GaAl3Sb2As2 (space group Pm), +1% uniaxial strain parallel to [010] by r2SCAN meta-GGA -> lattice constant a 6.869 Å, b-axis length 4.222 Å, unit-cell parameter c 7.205 Å, mass per unit volume 4.324 g/cc, average nearest-neighbor distance 2.521 Å, shortest As nearest-neighbour distance 2.464 Å
PdPtGeSi (space group Pm) by r2SCAN meta-GGA -> lattice constant a 6.114 Å, b-axis length 3.604 Å, unit-cell parameter c 11.36 Å, mass per unit volume 10.68 g/cc, average nearest-neighbor distance 2.447 Å, conventional unit cell angle β 90.02 deg
TaMoSn2S8 (space group Pmm2), biaxially strained by -0.5% in the (010) plane by r2SCAN+D3(BJ) -> lattice constant a 3.405 Å, b-axis length 12.06 Å, unit-cell parameter c 6.129 Å, mass per unit volume 5.083 g/cc, average nearest-neighbor distance 2.470 Å, shortest Ta nearest-neighbour distance 2.463 Å
alpha-BaSnP2O8, +0.8% uniaxial strain parallel to [001] by DFT (PBEsol) -> lattice constant a 8.194 Å, b-axis length 5.250 Å, unit-cell parameter c 7.940 Å, mass per unit volume 4.349 g/cc, average nearest-neighbor distance 1.682 Å, shortest Sn nearest-neighbour distance 2.010 Å; vs experimental value: BaSnP2O8 (C2/m): a = 8.214, b = 5.246, c = 7.894 Å (single crystal, single-crystal X-ray diffraction, on the paper's own axes); unstrained BaSnP2O8 (C2/m): density 4.369 g/cm³ (single crystal, 298 K, X-ray density, single-crystal X-ray diffraction)